CsKPb2Cl6 (P4/mmm)
functional: HSE06@PBE
calculated direct band gap: 2.518 eV

ordered W₀.₅Mo₀.₅SSe (No. 164), under uniaxial strain of +0.5% in the [11̄00] direction
functional: PET-MAD-S 1.6+D3(BJ) (machine-learned potential)
mean atomic volume: 19.3 Å^3/atom

LiScCoH₅ (No. 129), ε_biax = +3% in the (001) plane, all other strains zero
functional: PET-OMat-S (machine-learned potential)
lowest zone-center optical phonon frequency (negative if imaginary): 69.29 cm-1

8H-silicon carbide, under biaxial strain of -1.5% in the (101̄0) plane
functional: GFN1-xTB (tight binding)
CBM effective mass: 0.54 m0
measured: unstrained SiC (phase not stated): electron mass 0.6 m_e

Ta₃Zr₂NbN₃ (No. 8), under biaxial strain of +1% in the (001) plane
functional: r²SCAN
mean atomic volume: 14.3 Å^3/atom

Mo₉PtNiCu (No. 99)
functional: MACE-MPA-0 (machine-learned potential)
single-crystal elastic constant C44: 86.15 GPa
Poisson's ratio (Hill): 0.391
isotropic aggregate VP: 5.478 km s⁻¹
S-wave velocity of the polycrystalline material: 2.315 km s⁻¹
Debye temperature from elastic constants: 316.5 K

Al₃PAs₂ (No. 156)
functional: GFN1-xTB (tight binding)
bulk modulus K: 69 GPa

CuIrAl (No. 47)
functional: PET-OMat-S (machine-learned potential)
lowest zone-center optical phonon frequency (negative if imaginary): 83.49 cm-1

hcp copper (No. 194), under biaxial strain of +3% in the (112̄0) plane
functional: GGA-PBEsol
mean atomic volume: 11.7 Å^3/atom
measured: unstrained Cu (Fm-3m): volume 11.81 Å³/atom (diffraction)

ordered InTe₀.₅Se₀.₃₇₅S₀.₁₂₅, 2D sheet
functional: GGA-PBEsol
remark: doubtful
IP: 5.27 eV

hafnium trisulfide, 2D sheet
functional: r²SCAN
calculated direct band gap: 1.510 eV

SnTeClI (No. 8)
functional: PBE+D3(BJ)
mean atomic volume: 35.0 Å^3/atom

cubic ScPb2TaO6 (Fm-3m)
functional: r²SCAN
remark: doubtful: it includes the strain energy of another functional's geometry
E_form: -2.63 eV atom⁻¹

Cu3Au-type NbIr₃, 7.5 GPa
functional: r²SCAN
density of states within about 0.2 eV of the Fermi energy: 0.336 states/eV per atom
Fermi velocity averaged over the Fermi surface: 6.696 10⁵ m/s

MnNiAs2S6 (C2)
functional: LDA
calculated bandgap energy: 0.00 eV

Ti₄Mo₂BN (No. 164)
functional: LAK
remark: doubtful: it includes the strain energy of another functional's geometry
E_form: -0.41 eV atom⁻¹